Q: What does DFT (r2SCAN) give for a dilute Cu dopant in Ti$_3$VC$_3$N (space group Pm$\bar{3}$m, #221)?
A: The Cu solution energy E$_{sol}$ is 2.92 eV, the Cu solution enthalpy at saturation is 2.92 eV, the Cu impurity relaxation volume Ω$_{rel}$ is 8.8 Å3 and the heat of solution at saturation minus that from the element is 0.00 eV.

Q: What does DFT (r2SCAN) give for Ta$_{26}$Cu (space group Im$\bar{3}$m, #229) (NM calculation)?
A: The mean atomic volume is 17.9 A^3/atom.

Q: What does DFT (r2SCAN) give for the (001) face of SrRu$_2$Sb$_2$ (space group I4/mmm, #139) (alternative termination)?
A: The surface energy per unit area is 0.72 J/m².

Q: What does r2SCAN+rVV10 give for TlBi$_{15}$O$_8$F$_{32}$ (space group P1, #1)?
A: The E$_{form}$ is -2.35 eV atom⁻¹.

Q: What does rev-vdW-DF2 give for HfTiN$_2$I$_2$ (space group P2/c, #13)?
A: The magnetic moment per atom is 0.00 Bohr magnetons per atom.

Q: What does DFT (r2SCAN) give for Na$_3$CuTe$_2$ (space group Ibam, #72)?
A: The mean atomic volume is 27.8 A^3/atom.

Experimentally, WC (P-6m2) has a volume of 10.38 Å³/atom (diffraction).
Task: estimate the DFT (r2SCAN) result for WC (space group Pm-3m).
Answer: mean atomic volume 12.4 A^3/atom

Q: What does DFT (r2SCAN) give for NaMg$_4$Nb$_4$WRu$_2$ (space group P4/mmm, #123)?
A: The surface energy weighted by Wulff facet area fractions is 0.85 J/m², the largest {hkl} Wulff area fraction is 65 %, the flatness of the equilibrium crystal shape is 3.53, the elongation of the equilibrium crystal habit is 1, the sphericity of the Wulff shape is 0.70 and the formation energy of a 5 nm nanoparticle is 0.057 eV atom⁻¹.

Q: What does r2SCANh give for MgAl$_2$SnN$_4$ (space group I$\bar{4}$, #82)?
A: The E$_{form}$ is -1.03 eV atom⁻¹.

Q: What does r2SCAN+rVV10 give for RhHg$_2$ (space group P4/mmm, #123)?
A: The bulk modulus B is 113 GPa.

When Si3N4 (cubic spinel, Fd-3m) is measured, the band gap is 4.8 eV (powder, soft X-ray absorption and emission spectroscopy).
Task: estimate the hybrid DFT (HSE06) result for beta-Si3N4 (space group P63/m).
Answer: calculated minimum direct band gap 6.01 eV

Task: estimate the r2SCAN+rVV10 result for RbCu(OH)$_4$ (space group C2/m, #12).
Answer: calculated VBM–CBM gap 1.62 eV